{"formula": "CrNi3", "sg": "P4/mmm", "xc": "r2SCAN", "volume [Å³ per atom]": 11}
{"formula": "CoHf2Sb", "sg": "P21/m", "xc": "HSE06", "volume [Å³ per atom]": 19}
{"formula": "CoIr4NiSi4", "sg": "P-3m1", "case": "2/2 SL", "xc": "PBEsol", "volume [Å³ per atom]": 13}
{"formula": "GeMgP2", "sg": "R3m", "xc": "PET-MAD-S 1.6 (machine-learned potential)", "volume [Å³ per atom]": 23}
{"formula": "Bi4Te2S", "sg": "R-3m", "xc": "r2SCAN+D3(BJ)", "volume [Å³ per atom]": 33}
{"formula": "Ba2BrClH2O2", "sg": "P3m1", "case": "1/1 SL", "xc": "PBEsol+D3(BJ)", "volume [Å³ per atom]": 21}
{"formula": "HfTiInGa", "sg": "P4mm", "xc": "r2SCAN+SOC", "volume [Å³ per atom]": 18}
{"formula": "CaCoSi", "sg": "P4/nmm", "xc": "MACE-MPA-0 (machine-learned potential)", "remark": "doubtful: it relaxed to a cell whose proportions differ from the given one's by over 8%", "volume [Å³ per atom]": 18}
{"formula": "Nb5Pd", "sg": "P4/mmm", "xc": "PET-OMAD-S (machine-learned potential)", "volume [Å³ per atom]": 17}
{"formula": "AgAuCa4N2", "sg": "Amm2", "case": "1/1 SL", "xc": "PBEsol", "volume [Å³ per atom]": 19}
{"formula": "BiO4Ta", "sg": "I41/amd", "xc": "PBEsol", "volume [Å³ per atom]": 16, "experiment": "BiO4Ta (Pnna): volume 13.72 Å³/atom (diffraction)"}
{"formula": "delafossite CuGaO2", "sg": "R-3m", "xc": "HSE06", "volume [Å³ per atom]": 11, "experiment": "volume 11.32 Å³/atom (diffraction)"}
{"formula": "CsErS2", "sg": "R-3m", "xc": "PBEsol", "volume [Å³ per atom]": 28}
{"formula": "InN", "sg": "P42/mnm", "xc": "HSE06", "volume [Å³ per atom]": 16, "experiment": "InN (P63mc): volume 15.39 Å³/atom (diffraction)"}
{"formula": "CdTi", "sg": "P4/nmm", "xc": "PBEsol", "volume [Å³ per atom]": 18, "experiment": "volume 18.88 Å³/atom (diffraction)"}
{"formula": "Ir2Co2SiGe", "sg": "P4mm", "case": "1 + 1 superlattice", "xc": "r2SCAN", "volume [Å³ per atom]": 13}
{"formula": "Ga2SSeTe", "sg": "Cc", "xc": "r2SCAN", "volume [Å³ per atom]": 29}
{"formula": "BiLaLiNaSe4", "sg": "Pm", "case": "2/2 SL", "xc": "PBEsol", "volume [Å³ per atom]": 26}
{"formula": "MnIr2Co", "sg": "P4/mmm", "xc": "PBEsol", "volume [Å³ per atom]": 12}
{"formula": "monoclinic CoGe", "xc": "HSE06", "volume [Å³ per atom]": 13}
{"formula": "PdPtScZn", "sg": "I-4m2", "xc": "BEEF-vdW", "volume [Å³ per atom]": 16}
{"formula": "B3C2ErGd", "sg": "Amm2", "case": "1/1 SL", "xc": "r2SCAN", "volume [Å³ per atom]": 12}
{"formula": "Pd2S", "sg": "P63/mmc", "xc": "LDA", "volume [Å³ per atom]": 15}
{"formula": "IrRhTaZn", "sg": "I-4m2", "xc": "r2SCAN", "volume [Å³ per atom]": 15}
{"formula": "RhV", "sg": "P4/mmm", "xc": "PBEsol", "volume [Å³ per atom]": 13, "experiment": "volume 13.58 Å³/atom (diffraction)"}
{"formula": "ordered Sn0.5Ge0.5S0.5Te0.5", "sg": "R3m", "xc": "MACE-MPA-0 (machine-learned potential)", "volume [Å³ per atom]": 27}
{"formula": "MgAl2Se4", "sg": "I-4", "xc": "PBEsol", "volume [Å³ per atom]": 25}
{"formula": "L21 Co2FeGa", "xc": "r2SCAN", "volume [Å³ per atom]": 11, "experiment": "volume 11.80 Å³/atom (diffraction)"}
{"formula": "LuY", "sg": "P-3m1", "case": "2/2 SL", "xc": "PBEsol", "volume [Å³ per atom]": 29}
{"formula": "ordered Hg0.5Cd0.5S", "sg": "Cm", "xc": "PET-MAD-S 1.6 (machine-learned potential)", "volume [Å³ per atom]": 26}
{"formula": "BaFeO6RuSr", "sg": "F-43m", "case": "1/1 SL", "xc": "PBEsol", "remark": "not the ground state; doubtful: the run may have ended in a false, metastable or unconverged electronic or spin state", "volume [Å³ per atom]": 12}
{"formula": "Zn2HfSnO6", "sg": "R3", "case": "2 + 2 superlattice", "xc": "r2SCAN", "volume [Å³ per atom]": 11}